Simulation summary

When a Ga substitutional on Au (Ga_Au) (site 3 of 3) in Au5Ag (space group #187) (2.22% Ga doping) is calculated with DFT-r2SCAN, the cell parameter a is 2.892 Å, the lattice constant c is 14.50 Å, the average distance from the dopant site to its 12 nearest neighbors is 2.886 Å and the volumetric strain based on volume per atom is 0.042 %.

We ran DFT-r2SCAN on a neutral C interstitial in LaPdIn4Ga2 (space group P4/mmm) (32-atom cell, from the pure elements) and found that its defect formation enthalpy ΔHf is 2.82 eV.

When a Se substitutional on N (Se_N) (5-fold site) in Rb2N3I (space group #127) (on 1 of 12 sublattice sites) is calculated with DFT-r2SCAN, the total spin magnetic moment of the cell is 1 Bohr magnetons and the maximum spin magnetic moment on a single atom is 0.229 Bohr magnetons.

When the (001) facet of BiTeS (space group #12) (22.5 Å thick) is calculated with vdW-DF3-opt2, the CBM depth below vacuum is 4.57 eV.

When an Au substitutional on Si (Au_Si) in pyrochlore indium disilicate (on 1 of 8 sublattice sites) is calculated with DD-RSH-CAM, the calculated largest Eg near the Fermi energy is 3.699 eV, the calculated HOMO-LUMO gap is 3.699 eV, the total spin magnetic moment of the cell is 1 Bohr magnetons and the maximum spin magnetic moment on a single atom is 0.368 Bohr magnetons.

When a Ta substitutional on Ti (Ta_Ti) in TiNi2Al3 (space group #123) (on 1 of 4 sublattice sites) is calculated with DFT-r2SCAN, the average DOS within approximately ±0.4 eV of the Fermi level is 0.480 states/eV per atom.

We ran PET-OMAD-S (machine-learned potential) on YSc2Pd4Zn (space group #166) and found that its formation energy per atom is -0.81 eV/atom.

When Mg4NiO5 (space group #12) is calculated with DFT-r2SCAN, the maximum spin magnetic moment on a single atom is 1.665 Bohr magnetons.

When YMn2Si2 (space group #139) is calculated with MS1, the average DOS within approximately ±0.4 eV of the Fermi level is 0.473 states/eV per atom, the spin polarization near EF is -27.98 % and the maximum spin magnetic moment on a single atom is 2.144 Bohr magnetons. As measured, it has an ordered moment of 2.4 μB (for Mn, 80 K, neutron powder diffraction).

We ran PBEsol+SOC on the (101) surface of rutile VO2 (space group P42/mnm) (4.8 Å film) and found that its electron work function is 5.11 eV. In the lab, VO2 (P21/c) shows a work function of 4.81 eV.

We ran DFT-HSE06 on an In substitutional on Au (In_Au) (next to 6 Au and 8 La) in La2Au3 (space group #139) (on 1 of 15 sublattice sites) and found that its average DOS within approximately ±0.4 eV of the Fermi level is 0.482 states/eV per atom.

When a neutral Li interstitial in K2MgCoH6 (space group P-3) (30-atom cell, from the pure elements) is calculated with DFT-HSE06 (remark: doubtful: it includes the strain energy of another functional's geometry), the defect formation enthalpy ΔHf is 0.79 eV.

When a neutral missing Sr atom (V_Sr) (next to 4 Ag and 3 Ga) in Sr2AgGa (space group #11) (32-atom supercell, referenced to the pure elements) is calculated with MACE-MPA-0 (machine-learned potential), the defect formation enthalpy ΔHf is 1.70 eV.

When the (0001) facet of hcp calcium (space group #194) (19.2 Å thick) is calculated with optB86b-vdW, the average DOS within approximately ±0.2 eV of the Fermi level is 1.426 states/eV per atom.

We ran PET-OMat-S (machine-learned potential) on a neutral missing La atom (V_La) in La2MnPt3As4 (space group #115) (30-atom supercell, referenced to the pure elements) (remark: not the ground state) and found that its defect formation enthalpy ΔHf is 3.57 eV.

We ran DFT-r2SCAN on a 2D sheet of ScBi2SbSe6 and found that its cell parameter a is 4.039 Å, its b lattice parameter is 7.099 Å and its distance between the outermost atomic planes is 6.804 Å.